Simulation summary

ScTaO₄ in P2₁/c, No. 14, (001) biaxial strain, ε∥ = -3.6%, ε⊥ = 0 | optB88-vdW (remark: doubtful) | harmonic average of the effective mass of holes over crystal directions 1.516 m_0
TaSi5Ge6 in P-4m2 | DFT (PBEsol) | atomic volume 22.0 A^3/atom
Ta₂Nb₃C₅ in Immm, No. 71, [100] axis strained uniaxially by +1.5% | DFT (PBEsol) | atomic volume 11.1 A^3/atom
La2LuAlO6 in R3 | MACE-MPA-0 (machine-learned potential) | incompressibility 132 GPa
Sc₃Ti₂N₃O₄ in I4̄m2, No. 119 | r2SCAN meta-GGA | enthalpy of formation -2.47 eV atom⁻¹
Sr₃AsBi in Pm3̄m, No. 221, pressurized to 4.5 GPa | HSE06 hybrid DFT | calculated band-gap energy 0.46 eV
Hf₄SnGeSi₂O₁₆ in P4̄m2, No. 115, [001] axis strained uniaxially by +1.6% | DFT-LDA | calculated band-gap energy 3.46 eV
NaLiHgTe₂ in P4̄m2, No. 115 | DFT (PBEsol) | calculated smallest direct gap 0.326 eV
VReSTe3 in P3m1, on the lattice of WReSTe3 | PBE+D3(BJ) | density of electronic states g(E) within roughly 0.2 eV on either side of the Fermi level 0.819 states/eV per atom | spin polarization P close to the Fermi level -18.89 % | highest spin moment of any atom 0.356 μB
paraelectric LiNbO₃ in R3̄c, No. 167 | DFT (PBEsol) | lattice parameter a 5.182 Å | c-axis length 13.65 Å | calculated density 4.641 g cm⁻³ | ⟨dNN⟩ 1.970 Å [experiment: a = 5.138, c = 13.499 Å (diffraction); LiNbO3 (ilmenite, R3c): density 4.628 g/cm³ (single crystal)]
SrCuNiAs₂ in I4̄m2, No. 119, [100] axis strained uniaxially by -3% | DFT-LDA (remark: doubtful: it includes the strain energy of another functional's geometry) | total energy per atom referenced to zero strain 0.800 meV per atom
HfZrN₂ in P4/mmm, No. 123 | DFT (PBEsol) | lattice parameter a 3.199 Å | c-axis length 4.520 Å | calculated density 10.69 g cm⁻³ | ⟨dNN⟩ 2.260 Å | minimum first-shell coordination distance d_min of N 2.260 Å | distance from N to its farthest first-shell neighbor 2.262 Å
Rb₂Au₂I₅Cl in Cm, No. 8, -1% biaxial strain parallel to (100) | DFT (PBEsol) | atomic volume 36.8 A^3/atom
Li2MnCoP2 in P-4m2, +1% biaxial strain in the (001) plane | DFT (PBE) | density of electronic states g(E) within roughly 0.2 eV on either side of the Fermi level 0.529 states/eV per atom | total energy per atom referenced to zero strain 1.511 meV per atom | mean biaxial stress (tension positive) 1.755 GPa
VNb2TaC4 in R3m, +1% uniaxial strain along [0001] | optB88-vdW | density of electronic states g(E) within roughly 0.2 eV on either side of the Fermi level 0.408 states/eV per atom
Hf₂VCo in P4/mmm, No. 123 | DFT (PBEsol) | lattice parameter a 3.139 Å | c-axis length 6.468 Å | calculated density 12.16 g cm⁻³ | ⟨dNN⟩ 2.725 Å